Thermal expansion at 300 K, by material and method

rock-salt SrS (Fm-3m): calculated: r²SCAN 12.88 10⁻⁶/K; PBEsol, quasi-harmonic to first order 13.4 10⁻⁶/K; LDA 12.23 10⁻⁶/K; GGA-PBEsol 13.35 10⁻⁶/K; GGA-PBE 14.51 10⁻⁶/K | experiment: 14 10⁻⁶/K (rock salt, 298 K)
ZrSiO4 (I41/amd): calculated: PET-OMAD-S (machine-learned potential) 2.798 10⁻⁶/K; GGA-PBEsol 2.753 10⁻⁶/K; fully quasi-harmonic phonons in HSE06 (with r2SCAN's k-mesh correction) 2.9 10⁻⁶/K; r²SCAN 2.9 10⁻⁶/K; LDA 2.318 10⁻⁶/K | experiment: 4.5 10⁻⁶/K (zircon, 293 to 1273 K)
cubic SrF2 (Fm-3m): calculated: GGA-PBEsol 17.83 10⁻⁶/K; LDA 15.26 10⁻⁶/K; r²SCAN 16.32 10⁻⁶/K; PET-OMAD-S (machine-learned potential) 18.89 10⁻⁶/K | experiment: 18.1 10⁻⁶/K (fluorite, single crystal); 18 10⁻⁶/K (fluorite, 300 K)
V (Im-3m): calculated: GGA-PBE 8.692 10⁻⁶/K; GGA-PBEsol 8.068 10⁻⁶/K; LDA 7.734 10⁻⁶/K; r²SCAN 8.145 10⁻⁶/K | experiment: 8.3 10⁻⁶/K (bcc, 296 to 373 K); 7.8 10⁻⁶/K (295 K); 8 10⁻⁶/K (293 to 373 K); 8.4 10⁻⁶/K (298 K)
B2 NiGa (Pm-3m): calculated: GGA-PBEsol 16.77 10⁻⁶/K; r²SCAN 17.4 10⁻⁶/K; PBEsol, quasi-harmonic to first order 17.5 10⁻⁶/K; PET-OMAD-S (machine-learned potential) 21.54 10⁻⁶/K | experiment: 15.7 10⁻⁶/K (293 K, provisional recommended values)
B1 ZrC: calculated: GGA-PBEsol 5.445 10⁻⁶/K; PET-OMAD-S (machine-learned potential) 4.38 10⁻⁶/K; a learned potential, quasi-harmonic to first order, on a structure that the potential relaxed and DFT didn't 5.3 10⁻⁶/K; GGA-PBE 5.9 10⁻⁶/K; r²SCAN 5.8 10⁻⁶/K | experiment: 6.6 10⁻⁶/K (ceramic, mean up to this temperature)
tetragonal SrWO4: calculated: GGA-PBEsol 11.75 10⁻⁶/K; first-order quasi-harmonic phonons in HSE06 (with r2SCAN's k-mesh correction) 13.8 10⁻⁶/K; r²SCAN 11.8 10⁻⁶/K; fully quasi-harmonic phonons in HSE06 (with r2SCAN's k-mesh correction) 15 10⁻⁶/K; r2SCAN, quasi-harmonic to first order 12 10⁻⁶/K | experiment: 5.86 10⁻⁶/K (scheelite, in the basal plane, 303 K, X-ray powder diffraction)
iron pyrite (FeS2): calculated: PET-OMAD-S (machine-learned potential) 8.552 10⁻⁶/K; GGA-PBEsol 7.213 10⁻⁶/K | experiment: 9.1 10⁻⁶/K (pyrite, 313 K); 9.13 10⁻⁶/K (pyrite, 313 K)
rock-salt CaO (Fm-3m): calculated: GGA-PBE 13.05 10⁻⁶/K; GGA-PBEsol 11.82 10⁻⁶/K; LDA 10.58 10⁻⁶/K; first-order quasi-harmonic phonons in HSE06 (with r2SCAN's k-mesh correction) 12 10⁻⁶/K; r²SCAN 11.6 10⁻⁶/K | experiment: 13.8 10⁻⁶/K (cubic, 293 to 1273 K); 13.5 10⁻⁶/K (273 to 973 K); 13 10⁻⁶/K (ceramic, 298 to 673 K, 96.3% dense); 14 10⁻⁶/K (ceramic, 298 to 1073 K, 96.3% dense)
orthorhombic W2C: calculated: r²SCAN 5.1 10⁻⁶/K | experiment: 5.8 10⁻⁶/K (orthorhombic)
Li2SiO3 (Cmc21): calculated: GGA-PBEsol 12.2 10⁻⁶/K; PET-OMAD-S (machine-learned potential) 12.57 10⁻⁶/K | experiment: 13 10⁻⁶/K (293 to 573 K); 11 10⁻⁶/K (293 to 873 K)
cubic Mg2Sn: calculated: PET-OMAD-S (machine-learned potential) 17.29 10⁻⁶/K; r²SCAN 15.6 10⁻⁶/K; GGA-PBEsol 16.11 10⁻⁶/K | experiment: 15 10⁻⁶/K (293 K); 16 10⁻⁶/K (300 K)
type-I clathrate Ba4Si23: calculated: r2SCAN, quasi-harmonic to first order 14.25 10⁻⁶/K; r²SCAN 16 10⁻⁶/K | experiment: 12 10⁻⁶/K (type-I clathrate, 300 K, dilatometry)
InBi (P4/nmm): calculated: r2SCAN+rVV10 12.8 10⁻⁶/K | experiment: 60 10⁻⁶/K (along a, 300 K); -85 10⁻⁶/K (B10 tetragonal, along c, 298 K); -86 10⁻⁶/K (along c, 300 K)
chalcopyrite AgGaS2: calculated: r²SCAN 7.2 10⁻⁶/K; PET-OMAD-S (machine-learned potential) 6.123 10⁻⁶/K; GGA-PBEsol 5.479 10⁻⁶/K | experiment: 3.33 10⁻⁶/K (chalcopyrite, 301 K, average over axes, X-ray powder diffraction)
Nb2AlC MAX phase: calculated: r²SCAN 6.4 10⁻⁶/K | experiment: 7.5 10⁻⁶/K (211 MAX phase, polycrystal, dilatometry)